{"compound": "W", "space_group": "Im-3m, no. 229", "system": "(1 1 1) slab, film thickness 6.4 Å", "experimental value": "work function = 4.6 eV ((111) face, clean substrate before CO adsorption)", "method": "DFT (PBE)", "work function φ [eV]": 3.62}
{"compound": "C40 NbSi2", "system": "(0001) slab, film thickness 4.4 Å", "experimental value": "NbSi2 (P6222): work function = 4.34 eV", "method": "r2SCAN meta-GGA", "work function φ [eV]": 4.35}
{"compound": "PdSb2", "space_group": "C2/c", "system": "(001) surface, 15.0 Å film", "method": "LAK", "work function φ [eV]": 4.49}
{"compound": "D019 SnMg3", "system": "(0001) slab, film thickness 12.8 Å", "method": "DFT (PBE)", "work function φ [eV]": 3.58}
{"compound": "Hg2Mg", "space_group": "I4/mmm, no. 139", "system": "(1 0 0) slab, film thickness 3.9 Å", "method": "DFT (PBE)", "work function φ [eV]": 3.81}
{"compound": "Ag", "space_group": "R-3m, no. 166", "system": "(11-20) slab, film thickness 4.3 Å", "experimental value": "Ag (Fm-3m): work function = 4.3 eV (approximate)", "method": "DFT (PBEsol)", "work function φ [eV]": 4.43}
{"compound": "NbVS4", "space_group": "Cmmm, no. 65", "system": "(1 0 0) slab, film thickness 16.4 Å", "method": "DFT (PBE)", "work function φ [eV]": 5.26}
{"compound": "Ir2B3", "space_group": "C2/m, no. 12", "system": "(1 0 0) slab, film thickness 20.9 Å", "method": "optB88-vdW", "work function φ [eV]": 5.31}
{"compound": "Co2PAs", "space_group": "Pmn2_1, no. 31", "system": "(0 1 0) slab, film thickness 10.4 Å", "method": "DFT (PBE)", "work function φ [eV]": 4.57}
{"compound": "AsSbSTe2", "system": "neutral antimony-on-tellurium antisite (3-fold site) in a sheet, +1.6% in-plane biaxial strain, 35-atom supercell", "method": "DFT (PBE)", "remark": "doubtful", "work function φ [eV]": 5.70}
{"compound": "AlAg2SrSb", "space_group": "I4mm, no. 107", "system": "(1 0 0) slab, film thickness 8.9 Å", "method": "PBE+D3(BJ)", "work function φ [eV]": 3.47}
{"compound": "PdPtSi", "space_group": "C2/m, no. 12", "system": "(1 0 0) slab, film thickness 13.1 Å", "method": "DFT (PBEsol)", "work function φ [eV]": 4.83}
{"compound": "ε-SnCu3", "space_group": "Pmmn, no. 59", "system": "(1 0 0) slab, film thickness 4.3 Å", "method": "DFT (PBEsol)", "work function φ [eV]": 4.61}
{"compound": "SnFe3", "space_group": "P6_3/mmc, no. 194", "system": "(0001) slab, film thickness 8.5 Å", "method": "WC", "work function φ [eV]": 4.42}
{"compound": "rock-salt HfC", "space_group": "Fm-3m", "system": "(001) surface, 4.7 Å film", "experimental value": "HfC (Fm-3m): work function = 4.63 eV", "method": "WC", "remark": "doubtful", "work function φ [eV]": 3.17}
{"compound": "Ag2Ni3Sn2", "space_group": "Cm", "system": "(010) surface, 6.0 Å film", "method": "DFT-LDA", "work function φ [eV]": 4.73}
{"compound": "TiTaRu2", "space_group": "Pmma", "system": "(100) surface, 4.4 Å film", "method": "DFT (PBE)", "work function φ [eV]": 4.29}
{"compound": "Sn2Se3S", "system": "substitutional gallium on the tin site (next to 6 Se) in a sheet, site fraction 1/12", "method": "r2SCAN meta-GGA", "work function φ [eV]": 6.40}
{"compound": "W2NbSiGe5", "space_group": "Cm, no. 8", "system": "(0 1 0) slab, film thickness 4.7 Å", "method": "DFT (PBEsol)", "work function φ [eV]": 4.51}
{"compound": "TiO2", "system": "film with its surfaces parallel to the (110) planes, thickness ≈ 10 Å, S substituted for the outermost O", "method": "DFT (PBE)", "work function φ [eV]": 5.90}
{"compound": "PbGe5", "space_group": "C2/m, no. 12", "system": "(1 1 0) slab, film thickness 8.0 Å", "method": "DFT (PBE)", "work function φ [eV]": 4.32}
{"compound": "fcc Ru", "system": "(1 1 1) slab, film thickness 10.9 Å", "experimental value": "Ru (P63/mmc): work function = 4.73 eV (contact potential difference)", "method": "optB88-vdW", "work function φ [eV]": 5.24}
{"compound": "Cu2Co", "space_group": "I4/mmm, no. 139", "system": "(0 0 1) slab, film thickness 22.5 Å", "method": "DFT (PBE)", "work function φ [eV]": 4.54}
{"compound": "ReVSi4", "system": "film with its surfaces parallel to the (100) planes, ~8 Å thick ({001} of the parent tetragonal lattice)", "method": "DFT (PBE)", "work function φ [eV]": 4.47}
{"compound": "TaZr2HfS8", "system": "substitutional yttrium on the zirconium site (site 1 of 2) in a sheet, site fraction 1/4", "method": "r2SCAN meta-GGA", "work function φ [eV]": 5.30}
{"compound": "B1 NbC", "system": "(1 1 0) slab, film thickness 7.9 Å", "experimental value": "NbC (Fm-3m): work function = 4.02 eV (298 K)", "method": "DFT (PBEsol)", "work function φ [eV]": 3.85}
{"compound": "Ti2CSn MAX phase", "space_group": "P6_3/mmc, no. 194", "system": "(11-20) slab, film thickness 7.9 Å", "method": "DFT (PBE)", "work function φ [eV]": 3.70}
{"compound": "orthorhombic PtSi", "system": "(0 1 0) slab, film thickness 3.6 Å", "experimental value": "PtSi (Pnma): work function = 5.4 eV (approximate mid-value of reported values)", "method": "DFT (PBE)", "work function φ [eV]": 5.03}
{"compound": "Mg3Au", "space_group": "P63/mmc", "system": "(0001) surface, 17.2 Å film", "method": "DFT (PBE)", "work function φ [eV]": 3.30}
{"compound": "orthorhombic RuB2", "system": "(1 0 0) slab, film thickness 4.3 Å", "method": "r2SCAN meta-GGA", "work function φ [eV]": 4.91}
{"compound": "Ir2LaSi2", "space_group": "I4/mmm, no. 139", "system": "(1 0 0) slab, film thickness 6.2 Å", "method": "r2SCAN meta-GGA", "work function φ [eV]": 4.18}
{"compound": "WTaN2", "space_group": "P3m1, no. 156", "system": "(11-20) slab, film thickness 9.1 Å", "method": "DFT (PBE)", "work function φ [eV]": 3.98}